Computed values

1. TiO2 (space group P3221, #154), under biaxial strain of +0.8% in the (0001) plane: PBE0 calculated E_g^dir 5.883 eV; vs observed: unstrained TiO2 (anatase, I41/amd): smallest direct gap = 3.5 eV
2. SnInAg (space group F-43m, #216): PET-OMAD-S (machine-learned potential) elastic stiffness coefficient c11 47.27 GPa, elastic stiffness coefficient c12 57.07 GPa, elastic stiffness coefficient c44 -8.86 GPa
3. Pb3PtSe3Te (space group P4/mmm, #123): PBE (remark: doubtful: it includes the strain energy of another functional's geometry) E_f -0.21 eV atom⁻¹
4. MnNi2Si (space group Fm-3m): rSCAN net magnetic moment μ 1.05 μ_B/atom
5. NbLiO3 (space group Amm2, #38): PBEsol average volume per atom 12.3 Å³ per atom; vs observed: NbLiO3 (R3c): volume = 10.62 Å³/atom (293 K, diffraction)
6. NbKCl6 (space group I-4m2, #119): revPBE (remark: doubtful: it includes the strain energy of another functional's geometry) E_f -1.43 eV atom⁻¹
7. Na3As (space group P63/mmc): PBE elastic stiffness coefficient c44 9.83 GPa, Hill-averaged Poisson ratio 0.252, polycrystalline longitudinal sound velocity 4.156 km/s, isotropic aggregate V_S 2.393 km/s, Debye temperature derived from elastic moduli 269.1 K
8. MoWN2 (space group P-3m1, #164), under 8 GPa pressure: PBE average volume per atom 9.9 Å³ per atom
9. rock-salt TiN (space group Fm-3m): r2SCAN bulk modulus K 297 GPa; vs observed: bulk modulus = 318 GPa (rock-salt)
10. InSe, two-dimensional (2D) nanosheet, biaxially strained in plane by -1.5%: MS2 E_vac − E_VBM 6.27 eV
11. SnIn3Ag3Sb (space group Pmm2, #25), uniaxially strained by +1.2% along [010]: PBEsol (remark: doubtful) energy difference ΔE with respect to the unstrained lattice 0.676 meV/atom
12. NaH (space group Fm-3m), -2.4% uniaxial strain along [001]: TPSS (remark: doubtful) hole effective mass (harmonic mean over directions) 1.516 m0
13. AlPd5I2, two-dimensional (2D) nanosheet, uniaxial strain ε_yy = -1.5%, y in-plane and ⊥ shortest lattice vector: PBE (remark: doubtful) average DOS within approximately ±0.2 eV of the Fermi level 0.402 states/eV per atom
14. Al2Nb5C3 (space group R-3m, #166): PBEsol average volume per atom 13.6 Å³ per atom
15. InYBa2Se5 (space group Cmc21, #36), under biaxial strain of +0.5% in the (001) plane: r2SCAN longest Ba bond length in the first coordination shell 3.848 angstrom, strain perpendicular to the (001) plane -0.480 %
16. GaLiO2 (space group P4/mmm, #123): PBE electron effective mass m* 0.15 m0